DFT results

InGa<sub>3</sub>N<sub>4</sub> (space group I-42m), (100) surface plane, 9.3 Å film by HISS -> calculated bandgap 2.0 eV; vs observed: In0.25Ga0.75N (alloy, wurtzite, P63mc): band gap = 2.71 eV (film, spectroscopic ellipsometry)
Co3Ag2Cu2 (space group R3m) by DFT (PBEsol) -> atomic volume 13 Å^3/atom
chalcopyrite magnesium silicon arsenide, Se replacing Si (SeSi), 1 in 8 by HISS (remark: doubtful) -> calculated maximum gap around the Fermi energy 0.724 eV; vs observed: undoped MgSiAs2 (I-42d): optical gap = 1.83 eV (at an unstated temperature)
Ba<sub>2</sub>Pd<sub>3</sub>In (space group R-3m) by DFT-LDA -> DOS near E<sub>F</sub> (about ±0.4 eV) 0.597 states/eV per atom